First-principles data

Formula & Space group & Case & Functional & Remark & Result & experiment \\
\hline
PbLaY$_{3}$Ge$_{3}$O$_{13}$ & P6$_{3}$, #173 & - & DFT-r2SCAN & - & heat of formation -2.79 eV atom⁻¹ & - \\
Au$_{2}$SbAsTe$_{2}$ & Cc, #9 & temperature: 600, bands: hse06, carriers: holes, doping: 19 & strained cells' stresses (r2SCAN+rVV10) & - & longitudinal modulus used as AMSET input 68 GPa & - \\
A15 Ta$_{3}$Sb & - & spin-orbit: if heavy & the bands' velocities (r2SCAN, with PBEsol's spin-orbit correction) & - & plasma energy ħω_p calculated with r2SCAN, including any SOC shift 1.86 eV & - \\
Zn3GaO4 & I-42m & - & DFT-r2SCAN & - & heat of formation -1.56 eV atom⁻¹ & - \\
BeGeP$_{2}$ & Pmc2$_{1}$, #26 & - & TASK & - & calculated min. direct gap minus E$_{g}$ (TASK mGGA) 0.65 eV & - \\
Co$_{2}$Al$_{4}$O$_{9}$ (cobalt aluminum oxide) & P$\bar{3}$c1, #165 & - & G0W0 from r2SCAN & - & calculated spin-orbit-corrected G0W0 minimum direct gap 3.50 eV; calculated offset of the smallest direct gap above the band gap in G0W0 with SOC 0.00 eV & - \\
Zn3CoS4 & I-42m & - & DFT-r2SCAN & - & cell volume per atom 19.3 Å³/atom & - \\
MnIr8 & I4/mmm & - & DFT-r2SCAN & - & compression modulus 331 GPa & - \\
MgZn$_{3}$O$_{4}$ (magnesium zinc oxide) & P$\bar{4}$3m, #215 & temperature: 300, grain: 20 & Boltzmann equation in r2SCAN & - & Tr(κ$_{L}$)/3 at 300 K from DFT (r2SCAN) and the Boltzmann transport equation 34.48 W m⁻¹ K⁻¹; 300 K lattice thermal conductivity (LTC) in the lowest-κ direction from r2SCAN Boltzmann transport calculations 34.48 W m⁻¹ K⁻¹; lattice thermal conductivity anisotropy ratio κ$_{max}$/κ$_{min}$ at 300 K (BTE, r2SCAN) 1.00; r2SCAN BTE mode-averaged phonon linewidth normalized by frequency at 300 K 1.03 %; wave-like tunneling fraction of the lattice thermal conductivity at 300 K from the Boltzmann transport equation with r2SCAN 1.30 %; mean phonon thermal conductivity κ$_{ph}$ at 300 K and 20 nm grain size calculated with the r2SCAN functional 7 W m⁻¹ K⁻¹ & - \\
AgCuSiTe$_{3}$ & Cc, #9 & temperature: 300, bands: hse06, carriers: holes, doping: 19 & strained cells' stresses (r2SCAN) & - & longitudinal modulus used as AMSET input 79 GPa & - \\
tetragonal TaCuAg$_{2}$Te$_{4}$ & No. 111 & temperature: 600, bands: hse06, carriers: holes, doping: 19 & strained cells' stresses (r2SCAN) & - & longitudinal modulus used as AMSET input 41 GPa & - \\
Tm2AsS & R-3m & - & DFT-r2SCAN & - & cell volume per atom 21.6 Å³/atom & - \\
Cs$_{5}$AlO$_{4}$ (cesium aluminum oxide) & C2/c, #15 & - & DFT-r2SCAN & - & net magnetic moment μ 0.00 μB per atom & - \\
Ti6CuCd & Pm-3 & - & DFT-r2SCAN & - & compression modulus 112 GPa & - \\
2H-cuprous chromite & - & - & r2SCAN+U & - & mean linear CTE at 300 K (r2SCAN+U, full QHA) 5.0 ppm/°C; percentage of the positive CTE contribution offset by negative-Grüneisen modes at 300 K (r2SCAN+U) 5 %; minimum directional thermal expansion coefficient at 300 K (r2SCAN+U) 0.6 ppm/°C; largest principal coefficient of thermal expansion α$_{max}$ at 300 K from r2SCAN+U 7.0 ppm/°C & - \\
CdHfS$_{3}$ (cadmium hafnium sulfide) & R$\bar{3}$, #148 & - & DFT-r2SCAN & - & heat of formation -1.35 eV atom⁻¹ & - \\
MgPo & P63/mmc & temperature: 900, bands: hse06, carriers: electrons, doping: 19 & AMSET without the carriers' screening of phonons (r2SCAN's bands fitted to HSE06's, with spin-orbit coupling) & - & S (AMSET, n$_{e}$ = 10¹⁹ cm⁻³, T = 900 K) -176 uV/K; AMSET-calculated power factor (PF) at 900 K, maximised over electron concentration 17.9 μW/(cm K²); n-type PF_max at 900 K (AMSET, best axis) 20.2 μW/(cm K²); n-type power factor anisotropy at 900 K (AMSET, best-axis peak over worst-axis value at the same doping) 1.2; peak dimensionless figure of merit for electron carriers at 900 K with an assumed phonon thermal conductivity κ$_{ph}$ 0.60 & - \\
MnPtO$_{4}$ (manganese platinum oxide) & P2/c, #13 & double counting: following, bands: pbesol, kelvin: 600, wavelength: 633 & PBEsol+DMFT at 600 K with no U on the anions & - & paramagnetic-phase gap from DMFT optics 0.7 eV; reflectance at a wavelength of 633 nm from dynamical mean-field theory 34 %; optical absorption coefficient α at λ = 633 nm (DMFT) 22.8 per μm; E(α = 5 μm⁻¹) in DMFT (insulator) 1.1 eV; DMFT solar absorptance of an insulating film 200 nm thick 81 % & - \\
nickel tantalate & Pbcn, #60 & - & r2SCAN+U & - & largest atomic magnetic moment 1.71 μB; magnetisation μ$_{0M}$ 0.00 T; E(lowest non-FM order) − E(FM) -4 meV per magnetic atom & NiTa2O6 (P42/mnm): ordered moment 1.6 μB (for Ni, 1.5 K, neutron powder diffraction) \\
Ge$_{2}$SeS & P2$_{1}$/m, #11 & - & HSE06 with spin-orbit coupling where it matters, over all directions & - & CBM effective mass 0.25 m₀ & - \\
LiAgGa2Se4 & I-4 & (101) surface & r2SCAN+rVV10 & - & specific surface energy 0.54 J m-2 & - \\
luzonite-type InGa$_{3}$N$_{4}$ & - & temperature: 300, mass of: In, mass: 69.7 & Boltzmann equation in r2SCAN, with In's mass set to 69.7 & - & average lattice thermal conductivity at 300 K (BTE, r2SCAN) with the atomic mass of one element changed 120.04 W m⁻¹ K⁻¹; lattice thermal conductivity along the most conductive direction at 300 K (BTE, r2SCAN, atomic mass of one element changed) 120.04 W m⁻¹ K⁻¹; smallest principal component of the lattice thermal conductivity tensor at 300 K from the Boltzmann transport equation with r²SCAN and a modified mass for one element 120.04 W m⁻¹ K⁻¹; κ$_{L}$,max/κ$_{L}$,min at 300 K (r²SCAN, BTE, mass of one element modified) 1.00; direction-averaged κ$_{L}$ at 300 K without isotope scattering (r2SCAN phonon BTE, modified atomic mass for one element) 138.48 W m⁻¹ K⁻¹; mean fractional linewidth ⟨Γ/ω⟩ at T = 300 K from the phonon BTE (r2SCAN, one element assigned a different mass) 0.20 % & - \\
BaLu$_{2}$MnO$_{5}$ (barium lutetium manganese oxide) & Pnma, #62 & temperature: 300 & Boltzmann equation in r2SCAN+U & without scattering by spins & average lattice thermal conductivity at 300 K (r2SCAN+U) 3.65 W m⁻¹ K⁻¹; smallest principal value of the lattice thermal conductivity tensor at 300 K from the Boltzmann transport equation with r²SCAN+U 3.35 W m⁻¹ K⁻¹; lattice thermal conductivity anisotropy κ$_{max}$/κ$_{min}$ at 300 K (r2SCAN+U, BTE) 1.27 & - \\
CdZnSi$_{2}$P$_{4}$ & I$\bar{4}$, #82 & - & r2SCAN+rVV10 & - & cell volume per atom 19.9 Å³/atom & - \\